Co3Pd (100) (space group Imm2), d_slab = 6.4 Å by PBEsol => surface energy 2.52 J/m²
LiHgP (space group R3m), Se(P) defect, 12.5% Se-doped, under +3% (111) epitaxial strain by PBE => calculated gap between filled and empty levels 0.000 eV
Ga2CS (space group P3m1), neutral Ga vacancy (4-fold site), under +2% of biaxial strain in the (0001) plane (on the ordered crystal's own axes), 36-atom cell, from the pure elements by PBE+D3 (remark: doubtful: it includes the strain energy of another functional's geometry) => formation energy 3.02 eV
W3MoS3Se5 (space group P3m1), Cl substituting for Se (site 4 of 5), 1 in 15 by PBE+D3(BJ) => lattice constant a 3.220 Å, lattice constant c 25.04 Å, mean distance from the doped site to its 3 nearest neighbours 2.483 Å, change in volume per atom -0.792 %
AuGe2, slab cut parallel to the (311) plane, ≈8 Å thick, Ge → Sn substitution at the outermost Ge sites by vdW-DF-cx => density of states within about 0.2 eV of the Fermi level 0.369 states/eV per atom
CoPtGeSi (space group P21), (100) surface, 9.6 Å film by PBE => surface energy 0.69 J/m²
CoAgCu3 (space group Imm2), (010) surface, 7.2 Å film by PBEsol => work function 4.55 eV
LiCuHf2Se5 (space group Cmcm), 2D form, 2-layer-thick film by PBEsol => ionization potential 4.60 eV
Mg2PCl (space group P-6m2) by PBE0@PBE => calculated band gap 2.73 eV
Ti2CN (110) (space group P4/mmm), d_slab = 10.6 Å by LDA => density of states within about 0.2 eV of the Fermi level 0.322 states/eV per atom
LaYAl2O6 (space group R32) by LDA => mean electron effective mass 1.20 electron masses
wurtzite zinc selenide (10-10) (space group P6_3mc), d_slab = 13.8 Å by PBEsol => calculated band gap 1.59 eV [experiment: bulk ZnSe (wurtzite, P63mc): band gap 2.8 eV (0 K, direct)]
Be2MnCo (110) (space group Fm-3m), d_slab = 7.4 Å by optB88-vdW => net magnetic moment 0.81 μB per atom
Si2GeSn (space group P-4m2), Si(Sn) (q = 0) defect, 32-atom simulation cell by HSE06 => calculated widest gap near the Fermi level 0.788 eV, calculated gap between filled and empty levels 0.788 eV
VAl3O6 (space group R3), Cd(V) defect, site fraction 1/4 by vdW-DF-C09 => net spin moment of the cell 5 μB, largest spin moment on one atom 1.516 μB
Ni4GeSi3 (space group Pmm2) by LDA => density of states within about 0.4 eV of the Fermi level 0.301 states/eV per atom
CsTlClBr (space group P4mm) by PBE => volume 43.1 Å³ per atom
FeCoB2 (space group Amm2) by PBE => lowest optical phonon at the zone centre (negative if imaginary) 206.4 cm⁻¹
Ge4SSe3 (space group Pmc2_1), 2D form, 2-layer-thick film by r²SCAN => calculated band gap 1.32 eV [experiment: GeS0.25Se0.75 (alloy, Pnma): band gap 1.27 eV (nanostructure, diffuse reflectance)]
Ga2Ge2O7 (001) (space group C2/c), d_slab = 4.6 Å by PBE => ionization potential 6.85 eV
Mg2Zn3S4Se (space group Cm), neutral Se-on-S antisite (site 2 of 4), 30-atom cell by r²SCAN+D4 => calculated widest gap near the Fermi level 2.491 eV, calculated gap between filled and empty levels 2.491 eV
Cu3Rh (space group Pm-3m) by PBEsol => density 10.15 g/cm³, mean distance to the nearest neighbour 2.570 Å, lattice constant a 3.634 Å, mean distance from Rh to its 12 nearest neighbours 2.570 Å, mean distance from Cu to its 12 nearest neighbours 2.570 Å
AlB2-type yttrium diboride by TPSS => density of states within about 0.4 eV of the Fermi level 0.332 states/eV per atom
CuAlNBr (space group I2_12_12_1), Li(i) (q = 0) defect, +1.6% biaxial strain in the (001) plane of the ordered structure, 32-atom supercell, referenced to the pure elements by LDA (remark: doubtful: it includes the strain energy of another functional's geometry) => formation energy -0.46 eV
thortveitite-type cadmium pyroarsenate (110), d_slab = 11.1 Å by PBEsol (remark: doubtful: it includes the strain energy of another functional's geometry) => surface energy 0.51 J/m²
MoCo2B4, slab cut parallel to the (001) plane, ≈12 Å thick, Co → Fe substitution at the outermost Co sites by PBEsol => net magnetic moment 0.20 μB per atom
zinc-blende cadmium oxide (110), d_slab = 10.8 Å by PBE => electron affinity 5.20 eV
InAlN2 (11-20) (space group P3m1), d_slab = 9.9 Å by HSE06@PBE => calculated smallest direct gap 2.067 eV [experiment: Al0.5In0.5N (alloy, wurtzite, P63mc): optical gap 2.56 eV (film, sputtered on sapphire, degenerate n-type 10^20-10^21 cm-3, Burstein-Moss shifted)]
ThPd2Si2, slab cut parallel to the (100) plane, ≈10 Å thick, Pd → Mn substitution at the outermost Pd sites by PBEsol => work function 4.00 eV
ZnO (space group P42/mnm), neutral O vacancy, 32-atom cell by PBE => mean outward shift of the defect site's first shell of neighbours -0.175 Å, largest shift of a host atom 0.217 Å
Mg3ZnO4 (space group R-3m), H(O) defect (next to 3 Mg and 3 Zn), site fraction 1/16 by SevenNet-0 (machine-learned potential) => substitution energy 4.94 eV
Nb3MoS8 (space group Cm), 2D form, 1 layer thick by rev-vdW-DF2 => cleavage energy 0.46 J/m²